How well do first-principles methods describe Nd2MoTe4O14 (P-1)?

### Volume
| source | value | notes |
|---|---|---|
| r²SCAN | 16.12 Å³/atom | calculated |
| r2SCAN+rVV10 | 15.64 Å³/atom | calculated |
| expt. | 15.83 Å³/atom | 293 K, diffraction |